DFT results

WGeSi (space group Cm), Sb substitutional on Ge (site 3 of 5), doped with 20% antimony
functional: r2SCAN+rVV10
D(E) averaged from about 0.4 eV below to about 0.4 eV above EF: 0.189 states/eV per atom

InSe (space group R3m), free-standing 2D crystal, layer number N = 1
functional: PBEsol+D3(BJ)
electron affinity: 4.2 eV
lab value: InSe (layered, R3m): electron affinity = 4.45 eV (few layers)

rock-salt PbSe (space group Fm-3m), (110) surface, 8.8 Å film
functional: PBE
specific surface energy: 0.3 J/m^2

SnSi3GeC3 (space group Cm)
functional: r²SCAN
remark: doubtful: the cell and its end members may not have kept one structure
excess enthalpy over a mechanical mixture of Cm SnSi3Ge4 and Cm SnSi3C4: -249.7 meV atom⁻¹

Na2LiGaAs2 (space group Cmce), neutral vacancy on the As sublattice (site 2 of 2), pure-element reservoirs, 24-atom supercell
functional: PW91
remark: doubtful: it includes the strain energy of another functional's geometry
defect formation enthalpy ΔHf: 2.3 eV

HfGe2N4 (space group R3m), neutral vacancy on the Hf sublattice (4-fold site), pure-element reservoirs, 28-atom supercell
functional: WC
remark: doubtful: it includes the strain energy of another functional's geometry
defect formation enthalpy ΔHf: 11.8 eV

Hf3SSe5 (space group R3), free-standing 2D crystal, layer number N = 1
functional: r2SCAN+D3(BJ)
heat of formation: -1.5 eV atom⁻¹

ordered Sn0.25Ge0.75 (space group P6_3mc)
functional: PBEsol
lattice constant a: 4.166 Å
lattice constant c: 13.68 Å